Calculated properties

hybrid DFT (HSE06) gives the (010) surface of Cd4HgS4Te (Cm) (6.3 Å film) a theoretical electronic band gap of 2.3 eV.

rVV10 predicts that ScGeTaO6 (P4_2nm) has a theoretical electronic band gap of 2.4 eV.

r2SCAN+D3(BJ) predicts that a (100) slab of MgCd4Se5 (I-4) (19.1 Å film) has a theoretical electronic band gap of 0.9 eV.

PBEsol+DMFT gives a (100) slab of NbMn4P2 (P4_2/mnm) (10.0 Å film) a theoretical electronic band gap of 0.0 eV.

WC predicts that a (100) slab of La3Cu (Imm2) (9.0 Å film) has a theoretical electronic band gap of 0.0 eV.

LAK gives a (010) slab of ZnGaNO (Pmc2_1) (11.2 Å film) a theoretical electronic band gap of 1.6 eV.

GAM gives scandium orthovanadate (Cmcm) a theoretical electronic band gap of 2.8 eV. Measurements on ScVO4 (I41/amd) find an optical gap of 3.49 eV (77 K, lowest band of the luminescence excitation spectrum).

HSEsol gives the (001) surface of Hf2CuGe (P21/m) (14.0 Å film) a theoretical electronic band gap of 0.0 eV.